{"formula": "SrS3", "sg": "Aea2", "xc": "HSE06 hybrid DFT", "calculated lowest direct bandgap [eV]": 1.96}
{"formula": "MnMg3Te4", "sg": "P-4m2", "xc": "HSE06 hybrid DFT", "calculated lowest direct bandgap [eV]": 3.28}
{"formula": "BaHgO2", "sg": "R-3m", "xc": "HSE06 hybrid DFT", "calculated lowest direct bandgap [eV]": 4.01}
{"formula": "Cu2SrGeS4", "sg": "P3221", "xc": "HSE06 hybrid DFT", "calculated lowest direct bandgap [eV]": 2.51}
{"formula": "ilmenite-type NbLiO3", "sg": "R-3", "xc": "r2SCAN meta-GGA", "calculated lowest direct bandgap [eV]": 4.42, "experiment": "NbLiO3 (R3c): smallest direct gap 3.8 eV (single crystal, optical absorption)"}
{"formula": "ordered Ba0.75Ca0.25O", "sg": "Amm2", "xc": "PBE0", "calculated lowest direct bandgap [eV]": 4.47, "mass per unit volume [g/cm³]": 5.36, "energy relative to the most stable decomposition products [meV atom⁻¹]": 97}
{"formula": "Ga2Cu2TeSe3", "sg": "C2", "xc": "HSE06 hybrid DFT", "calculated lowest direct bandgap [eV]": 1.31, "mass per unit volume [g/cm³]": 5.58, "energy relative to the most stable decomposition products [meV atom⁻¹]": 14}
{"formula": "SnTi2O6", "sg": "P-31m", "xc": "B3LYP", "calculated lowest direct bandgap [eV]": 4.18, "calculated energy gap including spin-orbit interaction [eV]": 3.70, "mass per unit volume [g/cm³]": 5.23, "energy relative to the most stable decomposition products [meV atom⁻¹]": 72}
{"formula": "chalcopyrite-type SnZnP2", "xc": "HSE06 hybrid DFT", "calculated lowest direct bandgap [eV]": 1.68, "experiment": "band gap 1.45 eV (chalcopyrite)"}
{"formula": "orthorhombic MgSiN2", "xc": "HSE06 hybrid DFT", "calculated lowest direct bandgap [eV]": 6.05, "experiment": "MgSiN2 (Pna21): smallest direct gap 6.35 eV (film, optical transmittance)"}
{"formula": "CuK2As", "sg": "Cmcm", "xc": "HSEsol", "calculated lowest direct bandgap [eV]": 1.98, "calculated energy gap including spin-orbit interaction [eV]": 1.83, "mass per unit volume [g/cm³]": 3.30, "energy relative to the most stable decomposition products [meV atom⁻¹]": -25}
{"formula": "ordered Cd0.8Zn0.2Te", "sg": "R3m", "xc": "HSE06 hybrid DFT", "calculated lowest direct bandgap [eV]": 1.52, "experiment": "Cd0.8Zn0.2Te (alloy, F-43m): optical gap 1.57 eV (300 K, transmission cut-on energy, optical transmission)"}
{"formula": "delafossite AgLuO2", "sg": "R-3m", "xc": "HSE06 hybrid DFT", "calculated lowest direct bandgap [eV]": 4.37}
{"formula": "BeCdTe2", "sg": "I-42d", "xc": "HSE06 hybrid DFT", "calculated lowest direct bandgap [eV]": 2.67}
{"formula": "La2C3N6", "sg": "C2/m", "xc": "HSE06 hybrid DFT", "calculated lowest direct bandgap [eV]": 3.85, "mass per unit volume [g/cm³]": 4.01, "energy relative to the most stable decomposition products [meV atom⁻¹]": -297}
{"formula": "Bi4O4Se3", "sg": "Cm", "xc": "HSE06 hybrid DFT", "calculated lowest direct bandgap [eV]": 1.56}
{"formula": "TiSn2O6", "sg": "P42/mnm", "xc": "HSE06 hybrid DFT", "calculated lowest direct bandgap [eV]": 3.56}
{"formula": "AlSr2NaP3", "sg": "C2/m", "xc": "HSE06 hybrid DFT", "calculated lowest direct bandgap [eV]": 0.97}
{"formula": "SnBaS2", "sg": "P21/c", "xc": "HSE06 hybrid DFT", "calculated lowest direct bandgap [eV]": 2.46, "calculated energy gap including spin-orbit interaction [eV]": 2.29, "experiment": "band gap 2.4 eV (monoclinic)"}
{"formula": "Zr3GeO8", "sg": "I-42m", "xc": "r2SCANh", "calculated lowest direct bandgap [eV]": 5.72, "mass per unit volume [g/cm³]": 6.02, "energy relative to the most stable decomposition products [meV atom⁻¹]": 3}
{"formula": "TaZn2N3", "sg": "Cmc21", "xc": "HSE06 hybrid DFT", "calculated lowest direct bandgap [eV]": 3.67, "mass per unit volume [g/cm³]": 7.71, "energy relative to the most stable decomposition products [meV atom⁻¹]": -66}
{"formula": "chalcopyrite ZnSiP2", "xc": "r2SCANh", "calculated lowest direct bandgap [eV]": 2.04, "mass per unit volume [g/cm³]": 3.41, "energy relative to the most stable decomposition products [meV atom⁻¹]": -160, "experiment": "smallest direct gap 3.03 eV (80 K, thermoreflection), density 3.39 g/cm³ (X-ray)"}
{"formula": "BaTeO3", "sg": "P21/m", "xc": "B3LYP", "calculated lowest direct bandgap [eV]": 4.31, "calculated energy gap including spin-orbit interaction [eV]": 4.30, "mass per unit volume [g/cm³]": 5.24, "energy relative to the most stable decomposition products [meV atom⁻¹]": 12, "experiment": "smallest direct gap 3.8 eV (powder, diffuse reflectance), band gap 3.7 eV (powder, diffuse reflectance)"}
{"formula": "SnK2Se3", "sg": "P-1", "xc": "HSE06 hybrid DFT", "calculated lowest direct bandgap [eV]": 2.61}
{"formula": "Pd3RbO6", "sg": "C2/m", "xc": "r2SCANh", "calculated lowest direct bandgap [eV]": 1.64, "calculated energy gap including spin-orbit interaction [eV]": 1.56, "mass per unit volume [g/cm³]": 5.07, "energy relative to the most stable decomposition products [meV atom⁻¹]": -3}
{"formula": "ZrAgKTe3", "sg": "P21/m", "xc": "HSE06 hybrid DFT", "calculated lowest direct bandgap [eV]": 0.75}
{"formula": "Cd3Te2S", "sg": "Cmc21", "xc": "HSE06 hybrid DFT", "calculated lowest direct bandgap [eV]": 1.75}
{"formula": "ThSiO4", "sg": "I41/amd", "xc": "HSE06 hybrid DFT", "calculated lowest direct bandgap [eV]": 7.00}
{"formula": "ScAuS2", "sg": "R-3m", "xc": "r2SCAN meta-GGA", "calculated lowest direct bandgap [eV]": 2.20}
{"formula": "TiZr2O6", "sg": "P42/mnm", "xc": "r2SCAN meta-GGA", "calculated lowest direct bandgap [eV]": 3.03}
{"formula": "K2GeF6", "sg": "P63mc", "xc": "r2SCAN+rVV10", "calculated lowest direct bandgap [eV]": 7.35}
{"formula": "defect chalcopyrite Ga2ZnTe4", "sg": "I-4", "xc": "r2SCANh", "calculated lowest direct bandgap [eV]": 2.06, "calculated energy gap including spin-orbit interaction [eV]": 1.70, "mass per unit volume [g/cm³]": 5.53, "energy relative to the most stable decomposition products [meV atom⁻¹]": -17, "experiment": "band gap 1.35 eV (defect chalcopyrite, 298 K, structure uncertain), band gap 1.35 eV (defect chalcopyrite, 298 K, structure assignment uncertain), density 5.67 g/cm³ (defect chalcopyrite, structure uncertain)"}